According to DFT-PBEsol, CoMoNi2Si4W (C2) (ordered, space group C2, 100% unlike pairs) has an enthalpy of formation of -0.16 eV atom⁻¹.
At the rigid-ion Morse (force field) level, tetragonal O3SnSr ((001) plane strained biaxially by +1.5%) shows a mean atomic volume of 13.7 Å3/atom. Experimentally, unstrained O3SnSr (Pnma) has a volume of 13.07 Å³/atom (diffraction).
According to rev-vdW-DF2, HfS4Se2Ti2 (Cm) (under 4 GPa) has a mean density of states in a window of roughly ±0.2 eV centred on EF of 0.209 states/eV per atom.
At the rigid-ion Morse (force field) level, rocksalt OZn (uniaxial strain ∥ [111]: -1%) shows an energy relative to the unstrained structure of 0.861 meV/atom and a uniaxial stress σ (positive in tension) of -3.029 GPa.
At the vdW-DF-cx level, C5Hf2Nb2W (R3m) (remark: doubtful: it includes the strain energy of another functional's geometry) shows an enthalpy of formation of -0.70 eV atom⁻¹.
At the MACE-MPA-0+D3(BJ) (machine-learned potential) level, O9ScTa3 (Pnma) shows a frequency of the lowest Γ-point optical mode (negative values denote imaginary frequencies) of 13.73 1/cm.
At the r²SCAN+rVV10 level, Se2Sn (Pa-3) shows a calculated density of 5.279 g/cm3, a mean nearest-neighbour (NN) spacing of 2.590 Å, a lattice parameter a of 7.035 Å and a shortest interatomic distance involving Sn of 2.991 Å. Experimentally, Se2Sn (trigonal, P-3m1) has a density of 6.01 g/cm³.
According to PET-MAD-S 1.6 (machine-learned potential), AgAs2Ga3Te2 (P-4m2) has a mean atomic volume of 26.6 Å3/atom.